Simulation summary

| Formula | Space group | Functional | Atomic volume [A^3/atom] | experiment |
|---|---|---|---|---|
| LaMn4Si2 | P42/mnm, tetragonal | r2SCAN | 17.4 | - |
| Fe8Co2Cu | C2/m, monoclinic | r2SCAN | 11.6 | - |
| Ca3Si2O7 | P21/c | r2SCAN | 13.4 | volume 13.35 Å³/atom (diffraction) |
| Ti5Mn4In | P4/mmm | r2SCAN | 14.7 | - |
| BaCd | Pm-3m, cubic | r2SCAN | 38.1 | - |
| LiSiB | F-43m | r2SCAN | 11.1 | - |
| BaAs2P | P-1, triclinic | r2SCAN+rVV10 | 26.4 | - |
| monticellite (CaMgSiO4) | Pnma | r2SCAN | 12.1 | volume 12.24 Å³/atom (diffraction) |
| Ba3PbCl8 | Pm | r2SCAN | 29.0 | - |
| Sc12Co6Al | Im-3, cubic | r2SCAN | 18.9 | - |
| cubic antiperovskite Ca3SbN | - | r2SCAN+rVV10 | 22.5 | volume 22.87 Å³/atom (diffraction) |
| Fe4O5 | Cmcm, orthorhombic | r2SCAN+U | 10.0 | volume 9.94 Å³/atom (diffraction) |
| Ag2SnSe2S | Cmc21, orthorhombic | r2SCAN | 26.6 | - |
| NaGaSe2 | I4/mcm, tetragonal | r2SCAN+rVV10 | 22.6 | - |
| NbCrB | Pnma, orthorhombic | r2SCAN | 11.4 | - |
| Cu3Co3Te2O12 | R-3, rhombohedral | r2SCAN+U | 11.0 | - |